Calculations on CsCl-type RhZr (on the lattice of CuZr) with r2SCAN+rVV10 yield a D(E) averaged from about 0.2 eV below to about 0.2 eV above E_F of 0.894 states/eV per atom and a Fermi-surface average of v_F of 5.817 10⁵ m/s. Experimentally, Si0.5Ge0.5 (alloy, amorphous) has an optical gap of 1.45 eV (film, hydrogenated a-Si,Ge:H, about 50 at.% Ge, glow discharge, Tauc plot). With WC, we obtain for SiGe (space group P3m1) (+3.6% biaxial strain in the (0001) plane) a computed bandgap energy of 0.00 eV. Calculations on the yttrium aluminum nitride Y₄AlN₅ (space group No. 139) with PBEsol (remark: doubtful: the gap is so narrow that the bands may be crossed or inverted) yield a computed bandgap energy of 0.11 eV. Calculations on the nickel germanide Ni₂Ge (space group No. 194) (at 6 GPa) with r²SCAN yield a computed bandgap energy of 0.00 eV. In the lab, unstrained HfO2 (monoclinic, P21/c) shows a highest zone-centre phonon of 774 cm⁻¹ (highest Raman-active mode, Raman spectroscopy). With PET-OMAD-S (machine-learned potential), we obtain for t-HfO₂ (+1% uniaxial strain along [001]) (remark: without LO-TO splitting) a highest optical phonon frequency at Γ of 656 1/cm. Calculations on NaAgH2O2 (space group P21212) (+3% uniaxial strain along [100]) with PBE (remark: doubtful) yield a reciprocal of the direction-averaged inverse hole effective mass of 1.604 mₑ. With Stillinger-Weber (force field), we obtain for Cd₂Zn₄S₃Te₃ (space group No. 8) (remark: without LO-TO splitting) a highest optical phonon frequency at Γ of 426 1/cm. Calculations on the Fe-Co compound Fe₃Co₂ (space group No. 69) (-2% biaxial strain in the (100) plane) with PBEsol yield a distance from Fe to its farthest first-shell neighbor of 2.430 Å and an out-of-plane strain ε_⊥ for the (100) orientation of 2.835 %. With PBE, we obtain for the rubidium bismuth arsenide Rb₆BiAs (space group No. 123) (at 3 GPa) (remark: doubtful) a reciprocal of the direction-averaged inverse hole effective mass of 0.869 mₑ. Calculations on the potassium niobium selenide KNbSe₂ (space group No. 194) with GW (G₀W₀@PBE) yield a computed bandgap energy of 0.97 eV. Calculations on Rh (space group No. 194) with r²SCAN yield a frequency of the lowest Γ-point optical mode (negative values denote imaginary frequencies) of 91.35 1/cm. Experimentally, Ta2O5 (Pmmm) has a volume of 12.73 Å³/atom (diffraction). Calculations on Ta2O5 (space group Pbam) with WC yield an average volume per atom of 17.0 A^3/atom. With revPBE+D3, we obtain for the magnesium iodide MgI₂ (space group No. 166) a G_H of 14.03 GPa, an E_VRH of 35.08 GPa, an elastic stiffness c11 of 59.53 GPa, an elastic stiffness c12 of 17.08 GPa and an elastic stiffness c13 of 8.76 GPa. With PBEsol, we obtain for a sheet of VOBr (+4% biaxial strain in its plane) an avg. NN distance r_NN of 2.184 Å, a distance between the outermost atomic planes of 5.050 Å, a smallest first-neighbour distance of vanadium of 2.017 Å and a distance from V to its farthest first-shell neighbor of 2.084 Å. With LDA, we obtain for TiWVN3 (space group Imm2) a D(E) averaged from about 0.2 eV below to about 0.2 eV above E_F of 0.611 states/eV per atom. With LDA, we obtain for WNbO4 (space group Cmmm) (-0.5% uniaxial strain along [010]) a D(E) averaged from about 0.2 eV below to about 0.2 eV above E_F of 0.463 states/eV per atom, an energy relative to the unstrained structure of 0.491 meV/atom and a uniaxial stress (+ tensile, − compressive) of -2.867 GPa. Calculations on the hafnium titanium niobium nitride HfTiNbN₃ (space group No. 156) with SevenNet-l3i5 (machine-learned potential) yield an average volume per atom of 10.9 A^3/atom. With LDA, we obtain for V₂SbTe (space group No. 187) (remark: not the ground state) a net magnetic moment μ of 0.73 μB/atom. With LDA, we obtain for ordered W₀.₅Mo₀.₅Te₂ (space group No. 59) (+0.75% uniaxial strain along [001]) a computed bandgap energy of 0.75 eV. With LAK, we obtain for the strontium vanadium tin sulfide Sr₂VSnS₆ (space group No. 164) (at 6 GPa) a largest local spin magnetic moment μ_spin of 1.062 Bohr magnetons. Calculations on SiSn (space group Pmma) with rSCAN (remark: doubtful: it includes the strain energy of another functional's geometry) yield an enthalpy of formation of 0.16 eV/atom. Calculations on the vanadium molybdenum nitride VMo₃N₄ (space group No. 164) (+2% biaxial strain in the (0001) plane) with r²SCAN yield an a of 2.892 Å, a unit-cell edge length c of 11.03 Å, a ρ of 8.209 g/cc, an avg. NN distance r_NN of 2.150 Å, a smallest first-neighbour distance of vanadium of 2.120 Å and a distance from V to its farthest first-shell neighbor of 2.120 Å. Calculations on the barium zirconium ruthenium oxide Ba₂ZrRuO₆ (space group No. 123) with PBE (remark: doubtful) yield a spin polarisation in the vicinity of the Fermi level of -48.13 % and a largest local spin magnetic moment μ_spin of 1.469 Bohr magnetons. Calculations on ordered Sn₀.₁₂₅Si₀.₈₇₅ (space group No. 146) with PBE yield a ρ of 3.287 g/cc, an avg. NN distance r_NN of 2.388 Å, an a of 9.735 Å, a unit-cell edge length c of 5.823 Å and a ⟨d⟩ from the Sn site to its 4 NNs of 2.628 Å.